First-principles data

beta-AgBiSe2 by PBE (remark: doubtful: it includes the strain energy of another functional's geometry) => relative total energy (P4/mmm phase taken as zero) -89.52 meV/atom
Ba2TiSnO6 (No. 123), biaxially strained by -1% in the (110) plane by PBEsol => atomic volume 13.1 Å^3/atom
rock salt PbSe (No. 225) by LDA => aggregate compressional wave velocity V_P 3.456 km s⁻¹, polycrystalline shear wave velocity 1.978 km s⁻¹, θ_D from elastic constants 217.9 K [observed: longitudinal speed of sound 3220 m/s (NaCl type), transverse speed of sound 1760 m/s (NaCl type), Debye temperature 153 K (rock salt, ceramic, calorimetric, low-temperature heat capacity)]
Zn2PBr, 2D sheet by HSE06@PBE (remark: doubtful) => IP 4.86 eV
PbSbS2Br (No. 12) by r²SCAN+rVV10 => polycrystalline shear wave velocity 1.500 km s⁻¹, θ_D from elastic constants 164.6 K
CuMnO2 (No. 2), 4.5 GPa by r2SCAN => maximum first-shell bond length around oxygen 1.929 Å, volumetric strain -3.569 %
Sn3Ge5Si4 (No. 156) by PET-MAD-S 1.6 (machine-learned potential) => bulk modulus B_0 62 GPa
CsF (P63/mmc) by PBEsol => atomic volume 31.8 Å^3/atom [observed: CsF (Fm-3m): volume 27.11 Å³/atom (diffraction)]